Calculated properties

Q: What does HSE06 hybrid DFT give for cubic BAs (F-43m)?
A: The calculated smallest valence-to-conduction band separation at the same k-point is 4.12 eV, the calculated electronic band gap Eg with SOC included is 1.75 eV, the mass per unit volume is 5.24 g cm⁻³ and the decomposition energy (negative if stable) is 14 meV atom⁻¹.
In the lab, it shows a smallest direct gap of 4.12 eV (298 K, ellipsometry), a band gap of 1.82 eV (cubic (zinc blende), single crystal, 300 K, UV-visible absorption) and a density of 5.22 g/cm³.

Q: What does r2SCAN meta-GGA give for ThNi₂Zn₉ (I4₁/amd)?
A: The net spin moment is 0.00 μB per atom.

Q: What does r2SCAN meta-GGA give for ScZr₈Nb₇C₁₆ (P1̄)?
A: The mass per unit volume is 6.91 g cm⁻³, the decomposition energy (negative if stable) is 2 meV atom⁻¹, the cohesive energy Ec is 7.62 eV atom⁻¹ and the DOS(EF) is 0.26 per eV per atom.

Q: What does r2SCAN meta-GGA give for the (111) face of Ba₂Al₇Si (P4̄m2)?
A: The γ_surf is 0.81 J m-2.

Q: What does r2SCAN meta-GGA give for B2 HfRu?
A: The shear modulus μ is 109 GPa and the Young's modulus is 278 GPa.

Q: What does HSE06 hybrid DFT give for Ag₄Hg₃Sn₂Se₉ (P1)?
A: The calculated smallest valence-to-conduction band separation at the same k-point is 0.83 eV and the calculated electronic band gap Eg with SOC included is 0.78 eV.

Task: estimate the RPBE result for the (112̄1) face of Ti₃Rh₂In₃ (P6̄2m) (slab: large).
Answer: RPBE Ead(CO) -1.553 eV

Task: estimate the r2SCAN+rVV10 result for Ca₄Mg₃Al₅ (P6₃/mmc).
Answer: elongation of the equilibrium crystal shape 1, flatness of the Wulff polyhedron 1.07, fractional area of the dominant set of symmetry-equivalent faces on the Wulff polyhedron 42 %, mean surface energy of the equilibrium morphology 0.95 J m-2, E_form (5 nm NP) -0.085 eV atom⁻¹ and Wulff crystal sphericity 0.97